Within PBEsol, anatase HfO2 (space group I4_1/amd) (under biaxial strain of -1% in the (001) plane) is found to have a wavenumber of the lowest-lying optical phonon at the Brillouin zone centre (negative if imaginary) of 116.2 cm⁻¹.

fcc Ag was studied in GFN1-xTB (tight binding), where its volume per atom equals 19 A^3/atom. In the lab, it shows a volume of 17.06 Å³/atom (diffraction).

Within PBEsol, SrTaNO2 (space group Ama2) is found to have a calculated bandgap of 1.2 eV. Experiment gives SrTaNO2 (perovskite, I4/mcm) an optical gap of 2.1 eV (powder, 298 K, diffuse reflectance onset).

Within rev-vdW-DF2, brucite-type MnH2O2 (remark: not the ground state) is found to have a volume per atom of 9 A^3/atom. Experimentally, it has a volume of 8.20 Å³/atom (300 K, diffraction).